Computed values

We ran MACE-MPA-0 (machine-learned potential) on InScYN3 (space group P3m1) (-2.4% (11-20) biaxial strain) and found that its volume is 13 Å³ per atom. We ran GGA-PBEsol on GeSiO3 (space group Amm2) and found that its volume is 12 Å³ per atom. When 3R-WS2 (under 0.5 GPa) is calculated with optB88-vdW, the volume is 18 Å³ per atom. As measured, WS2 (R3m) at ambient pressure has a volume of 17.74 Å³/atom (diffraction). We ran GGA-PBE on BaLiAs (space group P-6m2) (+1.2% (0001) biaxial strain) and found that its volume is 28 Å³ per atom. When Ga3Al3As5Sb (space group P3m1) (-3% biaxial strain in the (10-10) plane) is calculated with GGA-PBE, the volume is 24 Å³ per atom. When Al2GaAsSb2 (space group P3m1) (-0.75% (0001) biaxial strain) is calculated with DFT-LDA, the volume is 26 Å³ per atom. When Au3NaS2 (space group C2/m) (under 6 GPa) is calculated with GGA-PBE, the volume is 20 Å³ per atom. We ran GGA-PBEsol on ordered Cd0.4Zn0.6O (space group Imm2) and found that its volume is 13 Å³ per atom. When In3BiO6 (space group R3) (-1% (11-20) biaxial strain) is calculated with MACE-MPA-0 (machine-learned potential), the volume is 14 Å³ per atom. We ran GGA-PBEsol on ordered Hf0.25Zr0.25Ti0.5O2 (space group P2) (+1% uniaxial strain parallel to [010]) and found that its volume is 11 Å³ per atom. When CoWGe (space group P-62m) (opposite spins on successive (0001) layers) is calculated with GGA-PBE, the volume is 14 Å³ per atom. When HfZrMo2Si2 (space group Pmc21) (+1.6% biaxial strain in the (001) plane) is calculated with r²SCAN, the volume is 17 Å³ per atom. We ran PET-OMat-S (machine-learned potential) on Ga2Ag2Ce (space group I4/mmm) and found that its volume is 21 Å³ per atom. When WSeS (space group P-6m2) is calculated with SevenNet-0+D3(BJ) (machine-learned potential), the volume is 19 Å³ per atom. We ran PBE+D3(BJ) on ZrHf2S6 (space group P-3m1) (-1.5% (0001) biaxial strain) and found that its volume is 21 Å³ per atom. We ran DFT-LDA on NiPd (space group R-3m) (-2% (0001) biaxial strain) and found that its volume is 12 Å³ per atom.